First-principles data

MoNbS2Se2 (P-6m2, No. 187), Cl atom occupying a Se lattice site (Cl_Se), 12.5% Cl
functional: PBE+D3(BJ)
mean density of states in a window of roughly ±0.4 eV centred on EF: 0.333 states/eV per atom

(100)-oriented monoclinic NaNiO2 surface, 5.0 Å film
functional: HSE03
remark: doubtful: this k-mesh is coarse for a metal
conduction band minimum below the vacuum level: 5.9 eV

6R-TaS2 (R3m), P substituting for S (site 4 of 4), 1 in 16
functional: rVV10
mean density of states in a window of roughly ±0.4 eV centred on EF: 0.531 states/eV per atom

Nb3Cl8 (P-3m1, No. 164)
functional: PBE+D3(BJ)
heat of formation: -1.4 eV/atom
experimental value: formation enthalpy -1610 kJ/mol, or -1.52 eV/atom (Nb3Cl8 type)

InSbTe3 (R3m, No. 160), two-dimensional crystal, 3 layers
functional: rev-vdW-DF2
remark: doubtful
mean density of states in a window of roughly ±0.2 eV centred on EF: 0.166 states/eV per atom

(11-20)-oriented ZnGeN2 surface (R3m, No. 160), 4.8 Å film
functional: DFT (PBE)
conduction band minimum below the vacuum level: 5.0 eV

α-MoTe2
functional: rev-vdW-DF2
V/N: 25 Å^3/atom
experimental value: volume 24.96 Å³/atom (diffraction)

LuVSe4 (I4_1/amd, No. 141)
functional: SevenNet-0 (machine-learned potential)
Γ-point frequency of the computational cell's topmost phonon branch: 346.6 1/cm

RhAl5 (Amm2, No. 38)
functional: DFT (PBE)
mean density of states in a window of roughly ±0.4 eV centred on EF: 0.380 states/eV per atom

ordered Mg0.75Zn0.25Te (P6_3mc, No. 186)
functional: DFT (PBE)
theoretical band gap: 1.9 eV

(10-10)-oriented Co3Cu3Al2 surface (R-3m, No. 166), 3.5 Å film
functional: SevenNet-l3i5 (machine-learned potential)
surface energy σ: 1.9 J/m2

(010)-oriented MnVP2 surface (Pmn2_1, No. 31), 5.3 Å film
functional: DFT (PBE)
remark: doubtful
mean density of states in a window of roughly ±0.2 eV centred on EF: 0.953 states/eV per atom

(110)-oriented zinc-blende Si0.5Ge0.5 surface, 3.9 Å film, hydrogen-capped
functional: DFT (PBEsol)
ionization potential: 5.0 eV

CaGa2As2 (R-3m), (11-20) surface, 6.1 Å film
functional: HSE06 hybrid DFT
remark: doubtful: the step to a band edge, which was taken from another method's bands, may not hold here
theoretical band gap: 0.0 eV

(010)-oriented BaAg2SnS4 surface (I222, No. 23), 10.7 Å film
functional: WC
theoretical direct band gap: 1.181 eV

ScGa3O6 (Cm, No. 8), neutral Ga vacancy (V_Ga) (site 2 of 3), 30-atom cell, from the pure elements
functional: MACE-MPA-0 (machine-learned potential)
formation energy E_f: 8.1 eV